First-principles data

DFT (r2SCAN) run on TlBi3F10 (Fm-3m) (remark: without LO-TO splitting) finished: highest phonon wavenumber at q = 0 (without LO–TO splitting) = 456 1/cm
r2SCAN+rVV10 run on Mg4Te3Se (P-4m2) (remark: without LO-TO splitting) finished: highest phonon wavenumber at q = 0 (without LO–TO splitting) = 299 1/cm
DFT (r2SCAN) run on CsAcMo2O8 (P-3m1) (remark: without LO-TO splitting) finished: highest phonon wavenumber at q = 0 (without LO–TO splitting) = 958 1/cm
DFT (r2SCAN) run on PaMnH6 (R-3m) (remark: has imaginary modes; without LO-TO splitting) finished: highest phonon wavenumber at q = 0 (without LO–TO splitting) = 1926 1/cm
DFT (r2SCAN) run on Rb2KScF6 (P21/c) (remark: without LO-TO splitting) finished: highest phonon wavenumber at q = 0 (without LO–TO splitting) = 503 1/cm [experiment: Rb2KScF6 (Fm-3m): highest zone-centre phonon = 505 cm⁻¹ (295 K, Raman scattering)]
DFT (r2SCAN) run on Ba2CrNbS6 (C2/m) (remark: without LO-TO splitting) finished: highest phonon wavenumber at q = 0 (without LO–TO splitting) = 424 1/cm
DFT (r2SCAN) run on SrO3 (Aea2) (remark: without LO-TO splitting) finished: highest phonon wavenumber at q = 0 (without LO–TO splitting) = 917 1/cm
DFT (r2SCAN) run on AuP2O6 (C2/c) (remark: without LO-TO splitting) finished: highest phonon wavenumber at q = 0 (without LO–TO splitting) = 1272 1/cm
DFT (r2SCAN) run on KHf2(AsO4)3 (R-3c) (remark: has imaginary modes; without LO-TO splitting) finished: highest phonon wavenumber at q = 0 (without LO–TO splitting) = 1019 1/cm
r2SCAN+U run on Sc2V2O7 (Fd-3m) (remark: has imaginary modes; without LO-TO splitting) finished: highest phonon wavenumber at q = 0 (without LO–TO splitting) = 809 1/cm
r2SCAN+rVV10 run on AgCuIn2Se4 (I-4) (remark: without LO-TO splitting) finished: highest phonon wavenumber at q = 0 (without LO–TO splitting) = 216 1/cm
DFT (r2SCAN) run on Rb3Sc(PO4)2 (P-3m1) (remark: has imaginary modes; without LO-TO splitting) finished: highest phonon wavenumber at q = 0 (without LO–TO splitting) = 1139 1/cm
r2SCAN+U run on CeB2O4Cl (P-1) (remark: without LO-TO splitting) finished: highest phonon wavenumber at q = 0 (without LO–TO splitting) = 1460 1/cm
r2SCAN+U run on LaFeTeO6 (P-31c) (remark: without LO-TO splitting) finished: highest phonon wavenumber at q = 0 (without LO–TO splitting) = 716 1/cm
r2SCAN+rVV10 run on Sn(BF4)F (Cc) (remark: without LO-TO splitting) finished: highest phonon wavenumber at q = 0 (without LO–TO splitting) = 1145 1/cm
DFT (r2SCAN) run on LaGaOSe2 (Pca21) (remark: without LO-TO splitting) finished: highest phonon wavenumber at q = 0 (without LO–TO splitting) = 488 1/cm
DFT (r2SCAN) run on SrSc2O4 (Pnma) (remark: without LO-TO splitting) finished: highest phonon wavenumber at q = 0 (without LO–TO splitting) = 645 1/cm
r2SCAN+U run on BiNiCrO5 (P-1) (remark: without LO-TO splitting) finished: highest phonon wavenumber at q = 0 (without LO–TO splitting) = 854 1/cm
DFT (r2SCAN) run on NaAlGe (P4/nmm) (remark: without LO-TO splitting) finished: highest phonon wavenumber at q = 0 (without LO–TO splitting) = 348 1/cm
r2SCAN+rVV10 run on Ba3Mn2S6 (I4/mmm) (remark: without LO-TO splitting) finished: highest phonon wavenumber at q = 0 (without LO–TO splitting) = 348 1/cm
r2SCAN+rVV10 run on Cu2HgSiTe2Se2 (Fmm2) (remark: without LO-TO splitting) finished: highest phonon wavenumber at q = 0 (without LO–TO splitting) = 383 1/cm
PBEsol+U run on AgCrO4 (Cmcm) (remark: has imaginary modes; without LO-TO splitting) finished: highest phonon wavenumber at q = 0 (without LO–TO splitting) = 892 1/cm
DFT (r2SCAN) run on SrMgSn(PO4)2 (P-1) (remark: without LO-TO splitting) finished: highest phonon wavenumber at q = 0 (without LO–TO splitting) = 1137 1/cm
DFT (r2SCAN) run on SrCaTi2Ge2O10 (P21) (remark: without LO-TO splitting) finished: highest phonon wavenumber at q = 0 (without LO–TO splitting) = 884 1/cm
DFT (r2SCAN) run on Nb2Co2InSb (I-42d) (remark: without LO-TO splitting) finished: highest phonon wavenumber at q = 0 (without LO–TO splitting) = 284 1/cm
r2SCAN+U run on double perovskite La2CoMnO6 (P21/c) (remark: without LO-TO splitting) finished: highest phonon wavenumber at q = 0 (without LO–TO splitting) = 629 1/cm [experiment: highest zone-centre phonon = 642 cm⁻¹ (polycrystal, 295 K, Raman)]
r2SCAN+rVV10 run on MnSb4S7 (C2/m) (remark: has imaginary modes; without LO-TO splitting) finished: highest phonon wavenumber at q = 0 (without LO–TO splitting) = 323 1/cm
DFT (r2SCAN) run on Sc3Hf5N8 (R-3m) (remark: without LO-TO splitting) finished: highest phonon wavenumber at q = 0 (without LO–TO splitting) = 566 1/cm
r2SCAN+rVV10 run on CaAu2SnSe4 (I222) (remark: without LO-TO splitting) finished: highest phonon wavenumber at q = 0 (without LO–TO splitting) = 244 1/cm
DFT (r2SCAN) run on Cs3MnH5 (I4/mcm) (remark: without LO-TO splitting) finished: highest phonon wavenumber at q = 0 (without LO–TO splitting) = 1364 1/cm
DFT (r2SCAN) run on FeAl3 (P42/mnm) (remark: without LO-TO splitting) finished: highest phonon wavenumber at q = 0 (without LO–TO splitting) = 446 1/cm
r2SCAN+rVV10 run on Sr2GaSbSe5 (Cmc21) (remark: without LO-TO splitting) finished: highest phonon wavenumber at q = 0 (without LO–TO splitting) = 281 1/cm